Calculated properties

According to r2SCAN, Ni2Al (space group No. 164) has an average volume per atom of 11.2 Å3/atom.

At the SevenNet-0 (machine-learned potential) level, ScBiAl2O6 (space group I-42m) (at 10 GPa) shows an average volume per atom of 9.8 Å3/atom.

According to SevenNet-0 (machine-learned potential), ordered Mg0.2Zn0.8O (space group No. 119) (under biaxial strain of -3% in the (100) plane) has an average volume per atom of 12.0 Å3/atom.

At the CHGNet 0.3.0 (machine-learned potential) level, BaSrHfTiO6 (space group No. 216) (P = 20 GPa) shows an average volume per atom of 12.3 Å3/atom.

According to optB88-vdW, ordered HfS1.5Se0.5 (space group No. 156) has an average volume per atom of 23.1 Å3/atom.

According to r2SCAN, HfWNbC3 (space group No. 156) has an average volume per atom of 11.3 Å3/atom.

According to AM05, MnBi (space group No. 194) (under biaxial strain of -1.2% in the (0001) plane) has an average volume per atom of 21.6 Å3/atom. Measurements on unstrained MnBi (P63/mmc) find a volume of 24.50 Å³/atom (diffraction).

According to SevenNet-0 (machine-learned potential), KPdIn (space group F-43m) has an average volume per atom of 28.0 Å3/atom.